## Ru2Ge in Pnma
DFT-r2SCAN results
magnetic moment per atom: 0.0 μ_B/atom

## LaCo6Si4 in P-6m2
DFT-r2SCAN results
shear modulus μ: 105 GPa
modulus of elasticity: 260 GPa

## BiTaO4 in Pnna
DFT-HSE06 results
average volume per atom: 14 A^3/atom
experiment: volume = 13.72 Å³/atom (diffraction)

## Ni4TiGeO8 in Cm
Meep, on r2SCAN+U with the gap of HSE06 results
polarization extinction ratio (PER) of the wire grid at 365 nm: 1.4 dB
pass-axis transmittance of the wire grid at 365 nm: 93 %

## ordered Hg0.25Zn0.75Te in Pmn21
phonons at Γ and the response to a field (r2SCAN+rVV10) results
static dielectric constant εs (AMSET input): 11.9
effective polar optical phonon energy ħω_po: 18 meV

## CuMn2O6 in P-31m, (10-12) surface
DFT-r2SCAN results
γ_surf: 0.8 J m-2

## defect chalcopyrite HgIn2Te4 in I-4
r2SCAN+rVV10 results
enthalpy of formation: -0.4 eV/atom

## MgZr3O in Cmcm
DFT-r2SCAN results
enthalpy of formation: -1.1 eV/atom